ordered InP0.75As0.25 (space group Cm, No. 8) | GGA-PBEsol | a-axis length 13.90 Å | unit-cell edge length b 4.193 Å | c-axis lattice parameter 7.261 Å | crystallographic density D_x 4.996 g/cm³ | mean distance to the closest neighbouring atom 2.553 Å | cell angle beta (conventional cell) 100.0 degrees
hcp Tl | PET-OMat-S (machine-learned potential) | lowest zone-center optical phonon frequency (negative if imaginary) 25.60 cm-1
Ba2TiSnO6 (space group P4/mmm, No. 123) | GGA-PBE (remark: doubtful: it includes the strain energy of another functional's geometry) | formation enthalpy -2.6 eV per atom
defect chalcopyrite HgGa2S4 (space group I-4), -1% uniaxial strain along [001] | PBE+D3(BJ) | electron effective mass m* 0.20 m_e
LiPt6Pd (space group P4/mmm, No. 123) | GGA-PBEsol | density of states within about 0.2 eV of the Fermi energy 1.020 states/eV per atom
ordered GdGe0.5Si0.5 (space group Amm2, No. 38), -0.8% biaxial strain in the (001) plane | GGA-PBEsol | longest Si–X distance (X = first-shell neighbor) 2.539 Å | ε_zz (z normal to the (001) plane) 0.355 %
HfSiC2 (space group R3m, No. 160) | PBE0 | computed smallest direct gap 2.773 eV
SiGe (space group P3m1) | GGA-PBE (remark: without LO-TO splitting) | top zone-centre optical mode 475 cm-1; vs observed: Si0.5Ge0.5 (diamond-type random alloy, Fd-3m): highest zone-centre phonon = 490 cm⁻¹ (film, 300 K, Raman scattering)
Fe5Co3 (space group Cmmm, No. 65), +0.75% biaxial strain in the (001) plane | GGA-PBE | computed E_gap 0.0 eV
B1 GaN | PBE+D3(BJ) | atomic volume 10 A^3/atom; vs observed: GaN (P63mc): volume = 11.52 Å³/atom (diffraction)
cubic GaSb | GGA-PBE | atomic volume 30 A^3/atom
CoNiAl2 (space group P4/mmm, No. 123) | PW91 | computed E_gap 0.0 eV
AgO (space group P4_2/mmc, No. 131), +1.6% biaxial strain in the (001) plane | GGA-PBEsol | atomic volume 14 A^3/atom; vs observed: unstrained AgO (C2/c): volume = 13.33 Å³/atom (diffraction)
Ti2TaNbSi8 (space group Cm, No. 8) | PET-MAD-S 1.6 (machine-learned potential) | atomic volume 14 A^3/atom
Co3PdSi8 (space group Cmmm, No. 65) | SevenNet-l3i5 (machine-learned potential) | formation enthalpy -0.4 eV per atom
BiSbSTe2 (space group Pm, No. 6), +2.25% biaxial strain in the (001) plane | GGA-PBE (remark: doubtful: the gap is so narrow that the bands may be crossed or inverted) | computed E_gap 0.1 eV